Compound; Space group; System; measured; Theory; Remark; Result
ilmenite-type LiNbO₃; R3̄; -; "a = 5.212, c = 14.356 Å (diffraction); LiNbO3 (trigonal 3m, R3c): density = 4.64 g/cm³ (single crystal)"; HSE; -; "density 4.415 g/cm^3; mean nearest-neighbor separation 1.930 Å; lattice parameter a 5.194 Å; c-axis length 14.28 Å; minimum distance from Nb to any other atom 1.875 Å"
TaRuNiCu; Pmmm; on the lattice of TaRuPtCu; -; r²SCAN; doubtful; ⟨v_F⟩ 3.417 10⁵ m/s
tetragonal NiPt₂W; I4/mmm; -; -; HSE; -; V/N 13.9 Å³/atom
orthorhombic NPtTi₃; Pmmm; -; -; r²SCAN; -; average DOS within approximately ±0.2 eV of the Fermi level 0.771 states/eV per atom
In2B3N5; I-4m2; at 2 GPa; -; GGA-PBEsol; doubtful: two programs disagree under PBEsol; static relative permittivity 19.2
trigonal Bi₂Cl₂STe; P3m1; +2% uniaxial strain along [0001], other dimensions held; -; PET-MAD-S 1.6+D3(BJ) (machine-learned potential); -; lowest ω_opt(Γ) (< 0 if imaginary) 19.68 cm^-1
SbNO; P32; -; -; HSE; -; calculated band gap 2.27 eV
tetragonal Ba₃C₄La; I4/mmm; on the lattice of Ba3LaO4; -; HSE; -; calculated band gap 0.00 eV
tetragonal Au₂Nb₂Ti; I4/mmm; -; -; MACE-MPA-0 (machine-learned potential); -; lowest ω_opt(Γ) (< 0 if imaginary) 93.07 cm^-1
hexagonal GeSnSr₂Zn₂; P6̄m2; on the lattice of Ba2Zn2GeSn; -; GGA-PBEsol; -; resistivity ρ at 300 K 85.3 μΩ cm
theta-Al₂O₃; -; -2% biaxial strain in the (001) plane; -; r²SCAN; -; "longest Al bond length in the first coordination shell 1.967 Å; relative change in the (001) interplanar spacing 1.128 %"
orthorhombic Au₂Si; Cmcm; -; -; r²SCAN; -; "density 12.00 g/cm^3; mean nearest-neighbor separation 2.410 Å; lattice parameter a 7.030 Å; b-axis lattice constant 6.543 Å; c-axis length 5.078 Å; minimum distance from Au to any other atom 2.410 Å"
tetragonal Hf₂Si₂TaW; P4̄m2; -; -; GGA-PBEsol; doubtful: the cell and its end members may not have kept one structure; alloy formation enthalpy from the P4/nmm parent compounds HfTaSi and HfWSi -31.36 meV atom⁻¹
hexagonal CaSi₂; P6/mmm; on the lattice of BaSi2; -; SevenNet-0 (machine-learned potential); -; lowest ω_opt(Γ) (< 0 if imaginary) -150.8 cm^-1
cubic GeNiPdZr; F4̄3m; -; -; HSE; -; formation energy -0.66 eV per atom
HfV2S4; Imma; -; -; GGA-PBEsol; -; magnetic moment 0.00 μ_B/atom